When ordered Cd0.75Hg0.25S0.75Te0.25 (Pmm2, #25) is calculated with DFT-r2SCAN (remark: without LO-TO splitting), the highest optical phonon frequency at Γ is 270 cm^-1.
We ran DFT-r2SCAN on NaBrF2 (P63/mmc, #194) (pressurized to 12 GPa) and found that its V/N is 14 Å³ per atom.
We ran r2SCAN+rVV10 on cubic dimagnesium silicide (uniaxially strained by -1.2% along [001]) and found that its V/N is 21 Å³ per atom. When unstrained Mg2Si (Fm-3m) is measured, the volume is 21.34 Å³/atom (diffraction).
We ran TM on Nb (Pm-3n) and found that its DOS within ~0.2 eV of EF is 1.428 states/eV per atom.
We ran PET-MAD-S 1.6 (machine-learned potential) on Zn3S2Se (Imm2, #44) and found that its ΔEf is -1.0 eV per atom.
We ran DFT-HSE06 on InGe (P4/mmm, #123) and found that its ΔEf is 0.3 eV per atom.
We ran DFT-PBEsol on V6MoW3 (Amm2) (on the lattice of Nb6MoW3) and found that its DOS within ~0.2 eV of EF is 1.273 states/eV per atom.
When TaRh2Zn (Pmmm, #47) is calculated with DFT-HSE06, the ΔEf is -0.7 eV per atom.
We ran DFT-PBEsol on LiIrSe2 (P-3m1, #164) (remark: doubtful) and found that its mean clamped-ion dielectric constant is 16.65, its directionally averaged lattice thermal conductivity κL at 300 K is 10.65 W/(m K), its phonon thermal conductivity κph in the plane normal to c at 300 K is 15.07 W/(m K), its phonon thermal conductivity along the c-axis at 300 K is 1.818 W/(m K), its directionally averaged lattice thermal conductivity at 300 K without isotope scattering is 10.86 W/(m K) and its direction-averaged n(0) is 4.081.
When BaMnWO6 (P312) (+2% uniaxial strain along [11-20]) is calculated with PBEsol+DMFT, the largest paramagnetic-state d-shell local moment at long times is 2.957 μB and the max. d-shell μ_inst is 3.159 μB.
When NaBiSSe (R3m, #160) is calculated with DSH, the calculated minimum direct band gap is 2.229 eV.
When Z-phase TaCrN (P4/nmm, #129) is calculated with RPA@r2SCAN, the ΔEf is -0.8 eV per atom.
We ran PBEsol0 on ordered Ga0.6Al0.4P0.2As0.8 (R3m, #160) (uniaxially strained by -2.4% along [11-20]) and found that its calculated minimum direct band gap is 2.619 eV, its energy difference ΔE with respect to the unstrained lattice is 5.252 meV per atom and its uniaxial stress (tension positive) is -3.248 GPa.
We ran DFT-r2SCAN on ordered Mg0.4Zn0.4Cd0.2O (Cm, #8) and found that its ΔEf is -2.0 eV per atom.
When Ba2Ir (P63mc, #186) is calculated with PET-OMat-S (machine-learned potential) (remark: without LO-TO splitting), the highest optical phonon frequency at Γ is 108 cm^-1.
When VZr3Ti2N6 (P-3m1) is calculated with N12, the DOS within ~0.4 eV of EF is 0.500 states/eV per atom.